SnHg3STe3 (space group Pmm2) was studied in PBEsol, where its density of states within about 0.2 eV of the Fermi level equals 0.310 states/eV per atom.

Within MACE-MPA-0 (machine-learned potential), LaRh2B2P (space group I4/mmm) (remark: without LO-TO splitting) is found to have a highest zone-center phonon frequency of 502 cm⁻¹.

Within r2SCAN, InGaNBi (space group Pmn21) is found to have a formation energy of 0.13 eV per atom.

Pb3O4 (trilead tetraoxide) (space group Pbam) (+4.5% uniaxial strain along [010]) was studied in PBEsol (remark: without LO-TO splitting), where its highest zone-center phonon frequency equals 481 cm⁻¹. In experiments on unstrained Pb3O4 (minium, P42/mbc), the highest zone-centre phonon is 548 cm⁻¹ (powder, 295 K, micro-Raman).

Sr3BiBr3 (space group Pm-3m) was studied in SG4, where its mean electron effective mass equals 0.37 electron masses.

Within HSE06, CsCl-type ScAl is found to have a density of states within about 0.4 eV of the Fermi level of 0.334 states/eV per atom.

Within PBEsol, NbAg2 (space group P6/mmm) (at 12 GPa) is found to have a theoretical band gap of 0.00 eV.

Within r2SCAN, BaCN2 (barium carbodiimide) (space group R-3m) is found to have a theoretical smallest direct gap of 4.219 eV.